DFT results

rVV10 run on GaAlB2P4 (Pmm2) finished: volume per atom = 20.3 Å3/atom
GGA-PBE run on tetragonal In2Pb3O5F2 (I4/mmm) finished: volume per atom = 16.6 Å3/atom
r²SCAN+D4 run on Se (P3121) (remark: doubtful: it relaxed to a cell whose proportions differ from the given one's by over 8%) finished: volume per atom = 27.4 Å3/atom [measured: volume = 27.10 Å³/atom (diffraction)]
PET-OMat-S (machine-learned potential) run on trigonal tantalum ruthenium nitride TaRu3N4 (P-3m1) finished: volume per atom = 10.9 Å3/atom
SevenNet-0 (machine-learned potential) run on orthorhombic titanium vanadium oxide TiVO4 (Pmn21) finished: volume per atom = 16.9 Å3/atom
PBE+D3(BJ) run on VSnS4 (P-3m1) finished: volume per atom = 19.6 Å3/atom
GFN1-xTB (tight binding) run on orthorhombic molybdenum rhenium sulfide Mo3ReS8 (Imm2), uniaxial strain ε = -1.2% along [100] (remark: doubtful: it relaxed to a cell whose proportions differ from the given one's by over 8%) finished: volume per atom = 17.6 Å3/atom
MACE-MPA-0 (machine-learned potential) run on hexagonal hafnium molybdenum phosphide HfMoP (P-62m) finished: volume per atom = 15.6 Å3/atom
MACE-MPA-0 (machine-learned potential) run on trigonal Ru2IrCo intermetallic (P3m1), +1% (0001) biaxial strain finished: volume per atom = 13.6 Å3/atom
non-SCC DFTB (tight binding) run on SiO2 (P6422), +1% uniaxial strain along [11-20] finished: volume per atom = 13.1 Å3/atom [measured: unstrained SiO2 (P6222): volume = 13.23 Å³/atom (diffraction)]
GGA-PBE run on trigonal titanium molybdenum carbide TiMoC (P3m1) finished: volume per atom = 12.6 Å3/atom
GGA-PBEsol run on monoclinic Au2NiSn intermetallic (C2/m), P = 0.5 GPa finished: volume per atom = 16.9 Å3/atom
GGA-PBEsol run on monoclinic Ni2AgCu3 intermetallic (Pm), +1.2% (001) biaxial strain finished: volume per atom = 12.1 Å3/atom
GGA-PBEsol run on orthorhombic lanthanum niobium oxide LaNbO4 (Cmmm) finished: volume per atom = 14.5 Å3/atom [measured: LaNbO4 (C2/c): volume = 13.85 Å³/atom (diffraction)]
SevenNet-0 (machine-learned potential) run on trigonal Co3NiSiSn (P3m1) finished: volume per atom = 12.3 Å3/atom
GGA-PBEsol run on orthorhombic silver magnesium gallium sulfide AgMg2GaS4 (Pmn21) finished: volume per atom = 21.8 Å3/atom